When double perovskite Ba₂TmNbO₆ is calculated with r2SCAN, the cell volume per atom is 14.8 Å^3/atom.
When W₂MoSe₂S₄ (P6̄m2) is calculated with r2SCAN+rVV10, the cell volume per atom is 19.5 Å^3/atom.
When the cesium lanthanum cadmium telluride CsLaCdTe₃ (Cmcm) is calculated with r2SCAN+rVV10, the cell volume per atom is 39.3 Å^3/atom. When CsLaCdTe3 (Cmcm) is measured, the volume is 39.28 Å³/atom (293 K, diffraction).
When the neodymium copper selenide NdCuSe₂ (P2₁/c) is calculated with r2SCAN, the cell volume per atom is 22.5 Å^3/atom. Measurements on it find a volume of 21.81 Å³/atom (diffraction).
When Y₂VO₄(AsO₄) (I4̄m2) is calculated with r2SCAN, the cell volume per atom is 13.2 Å^3/atom.
When the lithium niobium oxide Li₇NbO₆ (R3) is calculated with r2SCAN, the cell volume per atom is 9.1 Å^3/atom.
When the rubidium silver vanadium selenide Rb₂AgVSe₄ (Fddd) is calculated with r2SCAN+rVV10, the cell volume per atom is 30.1 Å^3/atom. Measurements on it find a volume of 30.71 Å³/atom (diffraction).
When SrCrAsO6 (P312) is calculated with r2SCAN+U, the cell volume per atom is 12.6 Å^3/atom.
We ran r2SCAN on intermetallic Y₇Pt₃ (P6₃mc) and found that its cell volume per atom is 26.9 Å^3/atom.
When rock-salt europium monotelluride is calculated with r2SCAN+rVV10, the cell volume per atom is 34.4 Å^3/atom. In the lab, it shows a volume of 35.68 Å³/atom (diffraction).
We ran r2SCAN on BaTiTeO₆ (P312) and found that its cell volume per atom is 15.1 Å^3/atom.
When LaScGeO₅ (C2/c) is calculated with r2SCAN, the cell volume per atom is 13.5 Å^3/atom.
We ran r2SCAN on Cs2HgF4 (I4/mmm) and found that its cell volume per atom is 22.4 Å^3/atom.
We ran r2SCAN+rVV10 on MnPS3 (C2/m) and found that its cell volume per atom is 20.4 Å^3/atom.
When CaMgSi2O6 (C2/c) is calculated with r2SCAN, the cell volume per atom is 12.5 Å^3/atom. In experiments on CaMgSi2O6 (C2/c), the volume is 10.97 Å³/atom (diffraction).
We ran r2SCAN+U on CaCu₃Fe₂Sb₂O₁₂ (Pn3̄) and found that its cell volume per atom is 10.6 Å^3/atom.